Crystal  Space group  Case  Theory  Remark  Result  expt.
Ba2ZrTiO6  P4/mmm, No. 123  biaxially strained by -3% in the (001) plane  GGA-PBE  -  calculated band gap 1.83 eV  unstrained Ba2ZrTiO6 (alloy, Pm-3m): band gap = 3.3 eV (diffuse reflectance)
ZrTi2O  Cmmm, No. 65  [001], [100] shear strain component = +5.4%  TPSS  -  density of states within about 0.2 eV of the Fermi level 0.748 states/eV per atom  -
Co3S4  Fd-3m  -  r²SCAN  doubtful: it includes the strain energy of another functional's geometry  formation energy -0.50 eV per atom  formation enthalpy = -359.2 kJ/mol (298 K)
NaLiTaNbS6  R3  -  GGA-PBEsol  -  volume 19.9 Å³ per atom  -
Zn4HfSnO8  P2/m, No. 10  -  SCAN  -  mean electron effective mass 0.27 electron masses  -
In3Al2N5  Imm2, No. 44  -  HSEsol  -  calculated smallest direct gap 1.786 eV  Al0.40In0.60N (alloy, P63mc): optical gap = 2.3 eV (film, 298 K, apparent gap, high residual carrier concentration, optical transmittance)
BaNi4Sn2  I4/mcm  -  GGA-PBE  -  largest spin moment on one atom 0.000 μB  -
BaPbZr2O6  Pmm2, No. 25  -  GGA-PBEsol  -  calculated smallest direct gap 3.462 eV  -
Cu2Ga2HfSnO8  Imm2, No. 44  -  GGA-PBEsol  -  volume 11.5 Å³ per atom  -
LaScAl2O6  Fm-3m, No. 225  -  SevenNet-l3i5 (machine-learned potential)  -  bulk modulus 205 GPa  -
InFeO3  R-3, No. 148  -  WC  -  largest spin moment on one atom 3.846 μB  -
NiFe  P-6m2  -0.8% uniaxial strain along [1-100]  DFT-LDA  -  density of states within about 0.2 eV of the Fermi level 1.038 states/eV per atom; mean Fermi velocity 3.031 10⁵ m/s; spin polarisation near the Fermi level -31.66 %; largest spin moment on one atom 2.245 μB  unstrained Fe0.5Ni0.5 (alloy, Fm-3m): ordered moment = 2.54 μB (single crystal, for Fe, 300 K, disordered, neutron scattering)
Y2TaNbO8  C2, No. 5  (100) in-plane biaxial strain of -2.25%, no out-of-plane cell relaxation  GGA-PBEsol  -  mean distance to the nearest neighbour 1.949 Å; shortest distance from O to its first shell of neighbours 1.843 Å; longest distance from O to its first shell of neighbours 1.936 Å  -
GaBiO4  P3_121, No. 152  -  MACE-MPA-0 (machine-learned potential)  -  volume 16.5 Å³ per atom  -
ZrMoN2  P-3m1, No. 164  -  PET-OMAD-S (machine-learned potential)  -  lowest optical phonon at the zone centre (negative if imaginary) 146.9 cm⁻¹  -
Ge3Si  P3m1, No. 156  -  GFN1-xTB (tight binding)  -  lowest optical phonon at the zone centre (negative if imaginary) 54.67 cm⁻¹  -